Computed values

Calculations on a substitutional P impurity at the C site (P_C) (site 2 of 8) in Ta5Ti3C8 (space group #160) (12.5% P) with DFT (PBEsol) yield a mean density of states in a window of roughly ±0.4 eV centred on EF of 0.360 states/eV per atom. With r2SCAN+rVV10, we obtain for a substitutional Cd impurity at the Hg site (Cd_Hg) in Cs2CrHg2Br4 (space group #139) (1 in 8) a net μ_spin per cell of 16 Bohr magnetons and a largest single-site spin moment (m_max) of 3.611 Bohr magnetons. With DFT (PBEsol), we obtain for a substitutional As impurity at the N site (As_N) (site 2 of 6) in TaW4MoN6 (space group #156) (1 in 24) a mean density of states in a window of roughly ±0.4 eV centred on EF of 0.575 states/eV per atom. With HSE06 hybrid DFT, we obtain for the (10-11) surface of IrPd2Sn4 (space group R-3m) (10.8 Å film) (remark: doubtful: it includes the strain energy of another functional's geometry) a γ_surf of 0.92 J m-2. Calculations on V4AuC2S (space group #187) with DFT (PBEsol) yield an elastic stiffness c33 of 339.6 GPa, an elastic stiffness c44 of 99.54 GPa, a Voigt-Reuss-Hill Poisson ratio ν_VRH of 0.295, an aggregate compressional wave velocity VP of 6.550 km s⁻¹, a speed of sound (shear waves, polycrystal) of 3.533 km s⁻¹ and a θD from the mean sound velocity of 520.0 K. Calculations on InAl2Sb3 (space group Pm) with r2SCAN-L yield a calculated maximum bandgap in the neighbourhood of the Fermi energy of 1.057 eV and a calculated electronic gap between occupied and empty levels of 1.057 eV. Calculations on a substitutional Pb impurity at the Mg site (Pb_Mg) in MgRh2 (space group #227) (25% Pb) with r2SCAN meta-GGA yield a length of lattice vector a of 7.280 angstrom, a mean dopant–neighbour distance over the 16 closest atoms of 3.077 angstrom and a relative change in mean atomic volume of 1.699 %. Calculations on neutral antisite Te on the Sb sublattice (Te_Sb) (next to 2 Se and 4 Te) in a sheet of Sb2SeTe2 (20-atom cell, from the pure elements) with DFT (PBEsol) yield an energy of formation of 1.03 eV. With HSE06+D3, we obtain for PtSe2Br2 (space group #12) a cell volume per atom of 25.1 Å^3/atom. Calculations on Ag3Zn3Al2 (space group #12) with DFT (PBEsol) yield a mean density of states in a window of roughly ±0.4 eV centred on EF of 0.251 states/eV per atom. Calculations on Mg2Al3GaO8 (space group #166) with DFT (PBEsol) yield a cell volume per atom of 9.7 Å^3/atom. With DFT-LDA, we obtain for Li2ZnSiS2Te2 (space group #5) a hole effective mass mh* harmonically averaged over directions of 1.095 mₑ. With r2SCAN meta-GGA, we obtain for a substitutional Cl impurity at the S site (Cl_S) in Be3ZnS2Se2 (space group #35) (1 in 8) (remark: doubtful: the k-mesh, or the interpolation on it, may be too coarse) a mean dopant–neighbour distance over the 4 closest atoms of 2.522 angstrom. Calculations on a substitutional Bi impurity at the Sn site (Bi_Sn) in NbMoSn4 (space group #140) (1 in 16) with rev-vdW-DF2 yield a mean density of states in a window of roughly ±0.4 eV centred on EF of 0.589 states/eV per atom. Calculations on the (100) surface of Li2ZrO3 (space group Cmmm) (6.3 Å film) with r2SCAN meta-GGA yield a calculated band gap of 2.13 eV. As measured, bulk Li2ZrO3 (C2/c) has a smallest direct gap of 5.5 eV (powder, UV-vis diffuse reflectance). With BEEF-vdW, we obtain for the LiCe2O3H(100) surface (space group #71) (6.9 Å film) a mean density of states in a window of roughly ±0.2 eV centred on EF of 0.992 states/eV per atom, a spin polarisation near the Fermi level of 86.44 % and a largest single-site spin moment (m_max) of 1.036 Bohr magnetons. With DFT-LDA, we obtain for the ScAsS(100) surface (space group #129) (5.5 Å film) (remark: doubtful: it includes the strain energy of another functional's geometry) a γ_surf of 1.39 J m-2. Calculations on HfTiSi2O8 (space group #44) with DD-RSH-CAM yield a calculated band gap of 5.02 eV. With MACE-MPA-0 (machine-learned potential), we obtain for Cs2PuO2Br4 (space group #12) a cell volume per atom of 37.8 Å^3/atom. With DFT (PBEsol), we obtain for the ZrIrAs(100) surface (space group #44) (6.2 Å film) a γ_surf of 1.85 J m-2. With r2SCAN meta-GGA, we obtain for Nb8Cu3NiAl12 (space group R-3m) a mass density of 6.077 g/cm^3, an average nearest-neighbor distance of 2.600 angstrom, a length of lattice vector a of 10.24 angstrom, a lattice constant c of 11.89 angstrom, an average distance from Cu to its 6 nearest neighbors of 2.483 angstrom and an average distance from Ni to its 6 nearest neighbors of 2.437 angstrom. With r2SCAN meta-GGA, we obtain for Pb5Sn3S4Se4 (space group #25) a length of lattice vector a of 6.020 angstrom, a unit-cell edge length b of 6.033 angstrom and a lattice constant c of 12.17 angstrom. Calculations on the YAgAl4Ge2(11-20) surface (space group #166) (10.5 Å film) with HSE06 hybrid DFT (remark: doubtful: it includes the strain energy of another functional's geometry) yield a γ_surf of 1.04 J m-2. With DFT-LDA, we obtain for the Ca3N2(10-11) surface (space group #164) (17.8 Å film) a CBM depth below vacuum of 1.43 eV.